DFT results

orthorhombic AgCa₂YSe₄ [No. 65] was studied in DFT-r2SCAN, where its volume equals 25.2 Å3/atom.
tetragonal NiPd₆Tl [No. 123] was studied in DFT-r2SCAN, where its volume equals 15.3 Å3/atom.
tetragonal Lu₂BiZrO₄ [No. 123] was studied in r²SCANh, where its volume equals 15.7 Å3/atom.
orthorhombic TaNb₂Os₄Ir [No. 38] was studied in DFT-r2SCAN, where its volume equals 15.6 Å3/atom.
Within r²SCAN+U, orthorhombic Cs₂FeO₃ [No. 63] is found to have a volume of 22.4 Å3/atom.
trigonal SrIn₄As₄ [No. 164] was studied in DFT-PBE, where its volume equals 29.6 Å3/atom.
Within r²SCAN+rVV10, orthorhombic KY₂CuSe₄ [No. 63] is found to have a volume of 25.2 Å3/atom.
RbKAuAs [Pbcm] was studied in r²SCAN+rVV10, where its volume equals 30.2 Å3/atom.
Within DFT-r2SCAN, hexagonal terbium(III) oxide is found to have a volume of 13.7 Å3/atom. Experiment gives Tb2O3 (C2/m) a volume of 14.19 Å³/atom (diffraction).
Within r²SCAN+rVV10, orthorhombic VSBr [No. 59] is found to have a volume of 22.3 Å3/atom.
triclinic Cu₃BeI₅ [No. 1] was studied in r²SCAN+rVV10, where its volume equals 28.0 Å3/atom.
Within DFT-r2SCAN, triclinic PbBiO₂F [No. 2] is found to have a volume of 17.8 Å3/atom.
Within r²SCAN+rVV10, monoclinic CsCuCoF₆ [No. 4] is found to have a volume of 14.7 Å3/atom.
Within DFT-PBE, tetragonal Au₄Al [No. 87] is found to have a volume of 17.4 Å3/atom. Experiment gives Au4Al (P213) a volume of 16.59 Å³/atom (diffraction).
orthorhombic Ba₂AuAlGe₂ [No. 51] was studied in DFT-PBE, where its volume equals 28.9 Å3/atom.
rhombohedral Fe₃Co₃Si₂ [No. 160] was studied in DFT-r2SCAN, where its volume equals 10.8 Å3/atom.
monoclinic GaSbCl₆ [No. 9] was studied in r²SCAN+rVV10, where its volume equals 33.1 Å3/atom. In the lab, GaSbCl6 (P21/c) shows a volume of 29.48 Å³/atom (diffraction).
Within DFT-r2SCAN, rhombohedral K₃Ag₃P₂ [No. 166] is found to have a volume of 26.4 Å3/atom.
Li3CaLa2Tl3 [Amm2] was studied in DFT-r2SCAN, where its volume equals 27.2 Å3/atom.
Within r²SCAN+U, orthorhombic NiCoFeO₄ [No. 74] is found to have a volume of 9.8 Å3/atom.
Within DFT-r2SCAN, tetragonal PdCuAuZn [No. 129] is found to have a volume of 14.2 Å3/atom.
Hf3CuAu2In3 [I-4m2] was studied in DFT-r2SCAN, where its volume equals 21.3 Å3/atom.
monoclinic magnesium hafnate (MgHfO₃) [No. 12] was studied in PBE0, where its volume equals 12.5 Å3/atom.
hexagonal Pt₃Sn₄ [No. 194] was studied in DFT-r2SCAN, where its volume equals 22.7 Å3/atom.